Calculated properties

At the PET-OMAD-S+D3(BJ) (machine-learned potential) level, tetragonal AgNaO [I4/mmm] shows a volume of 16.2 Å³/atom. Measurements on it find a volume of 17.43 Å³/atom (diffraction).
According to GGA-PBE, rhombohedral ZnSiPAs [R3m] has a density of states at the Fermi level of 0.275 states/eV per atom and a mean Fermi velocity of 4.448 10⁵ m/s.
According to r²SCAN, rhombohedral Mn4O3S3 [R32] ((0001) plane strained biaxially by -1.5%) has a net moment of 0.00 μB/atom.
According to r²SCAN, monoclinic Co3PtGe2Si2 [Pm] (under uniaxial strain of -2% in the [001] direction) has a volume of 13.0 Å³/atom.
At the r²SCAN level, hexagonal CoRuMn2Ge2 [P-6m2] shows a computed band gap of 0.00 eV.
According to GGA-PBE, cubic CoPtSi [F-43m] has a volume of 13.9 Å³/atom.
According to GGA-PBE, PdCrO2 [C2/m] (+1.5% biaxial strain in the (001) plane) has a volume of 11.6 Å³/atom.
According to r²SCAN, trigonal V5Tl3O14 [P31m] has a net moment of 0.00 μB/atom.
At the GFN1-xTB (tight binding) level, GeSi3 [R3m] (-1.5% biaxial strain in the (0001) plane) shows a lowest optical phonon at the zone centre (negative if imaginary) of 78.27 cm⁻¹.
According to GGA-PBE, monoclinic Ge2SiN4 [Pm] (strained +3.6% in shear between [001] and [010]) (remark: doubtful) has a hole mass (harmonic mean over directions) of 1.521 m_e.
At the GGA-PBEsol level, trigonal MgCd5S3Se3 [P3m1] shows a hole mass (harmonic mean over directions) of 0.299 m_e, a shear modulus (Hill average) of 16.39 GPa, a Young's modulus (Hill average) of 44.76 GPa, an elastic constant C11 of 82.90 GPa and an elastic constant C12 of 44.47 GPa.
At the PBEsol+D3(BJ) level, w-boron nitride shows a static permittivity of 6.8. As measured, BN (phase not stated) has a static permittivity of 7.1 (298 K, from infrared measurement).